Computed values

crystal & space group & theory & remark & result & experiment \\
\hline
cadmium zinc selenide (CdZnSe$_2$) & P3m1, trigonal & PBE0 & - & computed band gap 2.2 eV & CdZnSe2 (alloy, F-43m): band gap 2.1 eV (experimental value quoted from Adachi's 2009 compilation) \\
GaNaSSe & R3m, rhombohedral & PET-OMat-S (machine-learned potential) & doubtful: it includes the strain energy of another functional's geometry & formation enthalpy -0.1 eV atom⁻¹ & - \\